First-principles data

Formula	Space group	System	measured	Method	Average volume per atom [Å^3/atom]
TaV2N3	P63mc	-	-	PBEsol	11.2
Ti2B	R3m	-	-	r2SCAN	13.3
bromellite (BeO)	-	pressurized to 4 GPa	BeO (P63mc) at ambient pressure: volume = 6.90 Å³/atom (diffraction)	r2SCAN	6.8
Ti5Fe	P4/mmm	-	-	r2SCAN	15.7